Q: What does r2SCAN give for Nb₂TiC₂ (space group #166)?
A: The net moment is 0.0 μB/atom.

Q: What does r2SCAN give for Ho2Ni2Pb (space group Cmmm)?
A: The bulk modulus is 85 GPa.

Task: estimate the the study of doping limits (r2SCAN, against HSE06's band edges) result for BaGe₂ (space group #62).
Answer: p-type doping limit above the valence-band top -0.30 eV and n-type doping limit below the conduction-band bottom -0.56 eV

Q: What does HSE06 give for Mo₆HfS₁₄I₄Br₂Cl₆ (space group #12)?
A: The calculated least direct gap is 2.78 eV.

Task: estimate the r2SCAN result for Na₂Ge₂O₃ (space group #199).
Answer: net moment 0.0 μB/atom

Task: estimate the r2SCAN+rVV10 result for AlCs₆Sb₃ (space group #11).
Answer: energy of formation -0.6 eV/atom

Q: What does band alignment in G0W0 (on r2SCAN's bands) give for the NbLiF₆(0001) surface (space group #163)?
A: The ionisation energy by G0W0 is 13.36 eV and the electron affinity by G0W0 at the most stable face is 3.39 eV.

Task: estimate the r2SCAN+U+rVV10 result for CuSi2O4(OH) (space group P-1).
Answer: density 3.03 g/cm³

Q: What does PBEsol give for Al₁₂Cd₄Mg₁₃ (space group #217)?
A: The bulk modulus is 54 GPa.

Task: estimate the r2SCAN+rVV10 result for the Sn₇Ge₂₄MoSbTe₃₁(10-11) surface (space group #160).
Answer: surface energy 0.4 J/m2

Task: estimate the r2SCAN+D4 result for the La₆N₂H₄As₅(001) surface (space group #12).
Answer: work function 1.4 eV

Task: estimate the r2SCAN+rVV10 result for the OsAsSe(11-1) surface (space group #14).
Answer: surface energy 1.6 J/m2

Q: What does r2SCAN give for InMg₃Cu₈GdSi₃Te₄Se₁₂ (space group #6)?
A: The density is 5.20 g/cm³, the energy above competing phases is 85 meV/atom and the cohesive energy is 3.61 eV/atom.

Q: What does G0W0 with spin-orbit coupling give for MgBe2Te3 (space group Cmc21)?
A: The calculated band gap is 3.5 eV.

Task: estimate the r2SCAN result for Mg₃₉PbO₄₀ (space group #69).
Answer: volume 9 Å³/atom

Q: What does HSE06 give for CaK₄Si₂S₆ (space group #5)?
A: The net moment is 0.0 μB/atom.

Task: estimate the HSE06 result for Al₃BC (space group #185).
Answer: calculated least direct gap 1.97 eV

Q: What does r2SCAN give for the (0001) surface of Ti9O4N7 (space group P-3m1)?
A: The surface energy is 0.0 J/m2.

Task: estimate the r2SCAN result for RbThTi2O6 (space group Pm-3m) (remark: the magnetic order is undecided).
Answer: net moment 0.1 μB/atom

Task: estimate the r2SCAN+rVV10 result for the CoTe₃(100) surface (space group #10) (spin-unpolarized).
Answer: surface energy 0.4 J/m2

Task: estimate the r2SCAN+rVV10 result for Se₃S (space group #5).
Answer: bulk modulus 20 GPa

Task: estimate the r2SCAN+rVV10 result for SnCaTeO₆ (space group #149).
Answer: density 5.32 g/cm³, energy above competing phases -13 meV/atom and cohesive energy 4.82 eV/atom

Q: What does r2SCANh give for PbCu8Si3Se12 (space group P1)?
A: The volume is 22 Å³/atom.

Task: estimate the r2SCAN result for orthorhombic NiTiSi.
Answer: volume 13 Å³/atom
In experiments on it, the volume is 13.19 Å³/atom (diffraction).

Task: estimate the r2SCAN result for Ta₁₄CsSi₁₄N₃₅ (space group #174).
Answer: density 7.07 g/cm³, energy above competing phases 49 meV/atom, cohesive energy 6.64 eV/atom and states at Fermi level 0.19 per eV per atom

Q: What does r2SCAN give for Be₆₁La₄Si₆ (space group #150)?
A: The density is 2.92 g/cm³, the energy above competing phases is 28 meV/atom, the cohesive energy is 3.98 eV/atom and the states at Fermi level is 0.12 per eV per atom.

Task: estimate the HSE06+D3 result for PbBr₂ (space group #164).
Answer: calculated least direct gap 3.30 eV, calculated band gap with spin-orbit coupling 2.58 eV, density 5.95 g/cm³ and energy above competing phases 47 meV/atom
When PbBr2 (Pnma) is measured, the band gap is 4.23 eV (from exciton spectrum) and the band gap is 4.1 eV (8 K, two-photon excitation spectroscopy). When PbBr2 (lead chloride type, Pnma) is measured, the density is 6.6 g/cm³.

Q: What does HSE06 give for ordered ZnSnSb₁.₅As₀.₅ (space group #5)?
A: The calculated least direct gap is 0.46 eV.

Task: estimate the HSE06 result for MgIn₂TiB₄O₁₂ (space group #2).
Answer: energy of formation -2.4 eV/atom

Task: estimate the r2SCAN result for Ni₂ThY₂ (space group #12).
Answer: density 7.65 g/cm³, energy above competing phases 1 meV/atom, cohesive energy 5.02 eV/atom and states at Fermi level 0.78 per eV per atom

Q: What does r2SCAN give for In₂CaO₄ (space group #227)?
A: The density is 5.55 g/cm³, the energy above competing phases is 15 meV/atom and the cohesive energy is 4.84 eV/atom.

Q: What does HSE06 give for Ba3InAs3 (space group Pnma)?
A: The calculated least direct gap is 1.05 eV and the calculated band gap with spin-orbit coupling is 0.96 eV.